Computed values

At the GFN1-xTB (tight binding) level, As2 B5 N3 [#160] shows a DOS within ~0.4 eV of E$_F$ of 0.028 states/eV per atom.

At the PBEsol+D3(BJ) level, a neutral Te vacancy (VTe) (site 4 of 4) in a sheet of Bi1 Sb1 Se1 Te2 (calculated in a cell of 20 atoms) (remark: doubtful) shows a conduction band minimum below the vacuum level of 4.5 eV.

At the r2SCAN level, Si on the Ga site (SiGa) in Ga4 Ti2 Y1 [#139] (substituted fraction x = 1/16) shows a lattice parameter along the a axis of 6.689 angstrom, a unit cell dimension c of 5.466 angstrom, a doped-site bond distance d$_{avg}$, averaged over the 9 nearest neighbours of 2.774 angstrom and a relative change in volume per atom of -0.540 %.

At the PW91 level, a (11-20) film of MgSe (about 8 Å thick, with S for the outermost Se) shows a conduction band minimum below the vacuum level of 3.4 eV.

At the PBE level, Ge1 Ni1 Pd1 [#129] shows a cell volume per atom of 14 A^3/atom.

According to PBE, Au2Ag7In3 [Amm2] has a DOS within ~0.4 eV of E$_F$ of 0.252 states/eV per atom.

At the PBEsol level, Al4 Cu1 Ru1 [#166] shows a DOS within ~0.4 eV of E$_F$ of 0.389 states/eV per atom.

At the PBE+D3(BJ) level, Bi substituting for Se in Sn2S3Se [P2/m] (1 in 4) (remark: doubtful) shows a total spin moment per cell of 0.259 μB and a largest local magnetic moment (spin contribution) of 0.044 μB.

According to LDA, Ga2AsSb [P3m1] has a cell volume per atom of 25 A^3/atom.

At the MACE-MPA-0 (machine-learned potential) level, As2 Co1 Fe1 [#31] (remark: without LO-TO splitting) shows an ω$_{max}$(Γ) of 287 cm⁻¹.

At the PBEsol level, Hf substituting for Ta in Li2TaNbO6 [R3] (1 in 4) (remark: doubtful) shows a total spin moment per cell of 0.999 μB and a largest local magnetic moment (spin contribution) of 0.096 μB.

According to HSE06@PBE, the (001) surface of pyrite-type CdS2 [Pa-3] (9.4 Å film) has a conduction band minimum below the vacuum level of 3.5 eV.

At the PBEsol level, Ag substituting for Au in A15 Zr3Au [Pm-3n] (1 in 8) shows a DOS within ~0.4 eV of E$_F$ of 0.976 states/eV per atom.

At the PBEsol level, a neutral O vacancy (VO) in C1 Nb2 O1 [#166] (calculated in a cell of 28 atoms) shows a DOS within ~0.4 eV of E$_F$ of 0.363 states/eV per atom.

At the RPBE level, Fe1 Ge1 O6 Pb1 Ta1 [#216] shows a DOS within ~0.4 eV of E$_F$ of 0.182 states/eV per atom, a spin polarization near the Fermi level of -5.39 % and a largest local magnetic moment (spin contribution) of 3.949 μB.

According to PBEsol, a Gd1 K1 O2(11$\bar{2}$0) slab [#166] (slab thickness = 5.2 Å) has a magnetization M of 1.8 Bohr magnetons per atom.

According to r2SCAN, the (11-20) surface of PbSnSe2 [R-3m] (8.7 Å film) has a VBM depth below vacuum of 4.7 eV.

At the LDA level, an ordered ZnSe$_{0.8}$Te$_{0.2}$(100) slab [#119] (slab thickness = 6.2 Å) (remark: doubtful: it includes the strain energy of another functional's geometry) shows a surface energy of 0.6 J/m².

At the LDA level, the (100) surface of RuRh [C2] (9.1 Å film) shows a vacuum work function of 5.1 eV.

According to PBEsol, Al10Sb5PAs4 [P1] has a density ρ of 3.916 g/cm³, a mean NN distance of 2.496 angstrom, a lattice parameter along the a axis of 7.222 angstrom, a b lattice parameter of 7.223 angstrom, a unit cell dimension c of 11.03 angstrom and a mean separation ⟨d⟩ between phosphorus and its 4 closest neighbors of 2.411 angstrom.

At the Stillinger-Weber (force field) level, ordered Cd$_{0.6}$Zn$_{0.3}$Hg$_{0.1}$Se$_{0.2}$Te$_{0.8}$ [#5] shows a bulk modulus K of 48 GPa.

At the vdW-DF2 level, Ga on the Pb site (GaPb) (site 3 of 3) in Mg3 Pb3 S5 Se1 [#156] (substituted fraction x = 1/12) (remark: doubtful: the moment doesn't fit the electron count, so bands are partly filled on this k-mesh) shows a total spin moment per cell of 0.555 μB and a largest local magnetic moment (spin contribution) of 0.111 μB.

At the PBE level, LaNi2P2 [I4/mmm] shows a lattice parameter along the a axis of 4.010 angstrom and a unit cell dimension c of 9.683 angstrom. As measured, it has a = 4.007, c = 9.632 Å (295 K, X-ray diffraction).

According to PET-OMAD-S (machine-learned potential), ordered Zn$_{0.75}$Cd$_{0.25}$Te$_{0.75}$Se$_{0.25}$ [#160] has a bulk modulus K of 49 GPa.

At the EAM (force field) level, Fe4 Ni1 [#87] shows a bulk modulus K of 212 GPa. Experiment gives Fe0.8Ni0.2 (alloy, ε (hcp), P63/mmc) a bulk modulus of 171.8 GPa (high-pressure phase, extrapolated to zero pressure, diamond-anvil XRD).

At the LDA level, a neutral Ga vacancy (VGa) in ordered Ga$_{0.2}$Al$_{0.8}$Sb [#160] (calculated in a cell of 40 atoms) (remark: doubtful) shows a total spin moment per cell of 0.188 μB and a largest local magnetic moment (spin contribution) of 0.062 μB.

At the PBE level, TaNb3P4 [Pmm2] shows a lattice parameter along the a axis of 3.336 angstrom, a b lattice parameter of 3.346 angstrom and a unit cell dimension c of 11.43 angstrom.

According to PBEsol, a (001) slab of sodium tetrathiophosphate (Na$_3$PS$_4$) (film thickness ~14 Å, plane indexed on the ordered lattice, O replacing the outermost S atoms) has a conduction band minimum below the vacuum level of 2.5 eV.

According to WC, a neutral B vacancy (VB) (next to 6 B) in boron subphosphide (B$_6$P) [#166] (P-rich case, periodic cell with 28 atoms) (remark: doubtful: it includes the strain energy of another functional's geometry) has an E$_{form}$ of 4.7 eV.

At the PBEsol level, B3 aluminum monophosphide shows a cell volume per atom of 21 A^3/atom.

At the vdW-DF-cx level, an Al1 Ga1 N6 Sc4(010) slab [#12] (slab thickness = 4.6 Å) shows a vacuum work function of 2.8 eV.

According to LDA, a neutral Al vacancy (VAl) in aluminium nitride (AlN) [#139] (biaxially strained by -2% in the (001) plane, cell of 32 atoms) (remark: doubtful: the moment doesn't fit the electron count, so bands are partly filled on this k-mesh) has a total spin moment per cell of 0.624 μB and a largest local magnetic moment (spin contribution) of 0.093 μB.